Simulation summary

compound & symmetry & system & theory & remark & result & experiment \\
\hline
Ca2Ga4SnGe & Cmmm & - & rSCAN & - & density of states within about 0.4 eV of the Fermi level 0.411 states/eV per atom & - \\
ordered InP$_{0.5}$As$_{0.5}$ & Pmn2$_1$ & (110) facet, 8.2 Å thick film & DFT-HSE06 & - & calculated band gap 1.29 eV & - \\
Zr$_2$PbC MAX phase & - & - & DFT-PBEsol & - & volume 18.2 Å³/atom & - \\
YbCuSb$_2$ & P4/nmm & - & r²SCAN+D4 & - & density of states within about 0.2 eV of the Fermi level 0.307 states/eV per atom & - \\
AgAlS$_2$ & P3m1 & Ru$_{Ag}$, 1 of 9 replaced & DFT-HSE06 & - & calculated gap between filled and empty levels 1.872 eV; net spin moment of the cell 3 μB; largest spin moment on one atom 2.188 μB & - \\
MnAg$_4$Au$_4$Cu$_2$ & Cm & - & vdW-DF2 & - & density of states within about 0.4 eV of the Fermi level 0.331 states/eV per atom; spin polarisation near the Fermi level -17.90 %; largest spin moment on one atom 3.785 μB & - \\
NaAgF$_2$ & R$\bar{3}$m & - & DFT-PBEsol & - & lowest optical phonon at the zone centre (negative if imaginary) 91.35 cm⁻¹ & - \\
SrMgRh$_2$Ge$_2$ & P4mm & Sn$_{Ge}$ (site 1 of 2), 1 of 8 replaced & DFT-r2SCAN & - & lattice constant a 4.123 Å; lattice constant c 7.426 Å; mean distance from the doped site to its 4 nearest neighbours 2.669 Å; change in volume per atom 2.218 % & - \\
V$_4$NiGa & Cmmm & - & DFT-PBEsol & - & volume 12.6 Å³/atom & - \\
TiMo$_2$NbC$_4$ & P$\bar{1}$ & neutral Nb$_{Mo}$, cell size N$_{atoms}$ = 32 & rev-vdW-DF2 & - & density of states within about 0.4 eV of the Fermi level 0.327 states/eV per atom & - \\
PtNi$_2$ & - & (010) film, roughly 11 angstroms thick & DFT-HSE06 & doubtful: the cells may be in different spin or electronic states, so their differences needn't come from the stated change & density of states within about 0.2 eV of the Fermi level 0.216 states/eV per atom; spin polarisation near the Fermi level -7.63 %; largest spin moment on one atom 1.236 μB & - \\
Bi$_2$WO$_6$ & P4$_2$/mnm & neutral Bi$_{W}$, cell size N$_{atoms}$ = 36 & DFT-r2SCAN & - & calculated widest gap near the Fermi level 0.902 eV; calculated gap between filled and empty levels 0.000 eV & - \\
MgIrZn$_2$ & I4/mmm & (100) facet, 5.7 Å thick film & HISS+SOC & doubtful: it includes the strain energy of another functional's geometry & surface energy 1.63 J/m2 & - \\
Ni3Al & P63/mmc & neutral Al-on-Ni antisite, 24-atom cell & DFT (LDA) & doubtful & net spin moment of the cell 0.001 μB & - \\
TiPtNiZn & I$\bar{4}$m2 & (100) facet, 7.6 Å thick film & WC & - & work function 4.17 eV & - \\
NiSn$_2$ & Pnma & (100) facet, 10.1 Å thick film & DFT-HSE06 & - & work function 4.33 eV & - \\
V$_3$FeGaSe$_8$ & R3m & neutral Vac$_{Se}$ (next to 1 Fe, 1 Ga and 2 V), 26-atom supercell, referenced to the pure elements & DFT-PBEsol & - & defect formation energy 2.27 eV & - \\
CrFeCoGa & F$\bar{4}$3m & - & DFT-PBEsol & - & lattice constant a 5.632 Å; density 8.793 g/cm³; mean distance to the nearest neighbour 2.439 Å; shortest distance between two atoms 2.439 Å & a = 5.79 Å (polycrystal, 295 K, X-ray diffraction) \\
CsNbP$_2$O$_8$ & C2/m & - & DFT-HSE06 & - & calculated widest gap near the Fermi level 4.260 eV; calculated gap between filled and empty levels 4.260 eV & - \\
BaPd2P & I41/amd & Zn substituting for Pd, 1 in 16 & DFT-PBEsol & - & substitution energy 0.25 eV & - \\
AgCuAu$_2$Sn$_2$ & Cmme & (110) facet, 5.3 Å thick film & DFT-HSE06 & - & calculated band gap 0.00 eV & - \\
ordered Ba$_{0.5}$Sr$_{0.25}$Ca$_{0.25}$S & P2/m & - & RS-DDH & - & calculated widest gap near the Fermi level 3.695 eV; calculated gap between filled and empty levels 3.695 eV & - \\
ZrVF$_6$ & I4/mmm & - & DFT-PBEsol & - & largest spin moment on one atom 2.535 μB & - \\
InCrBF$_6$ & P1 & O$_{F}$ (site 4 of 6), x_O = 4.17% & DFT (LDA) & - & net spin moment of the cell 15 μB; largest spin moment on one atom 3.868 μB & - \\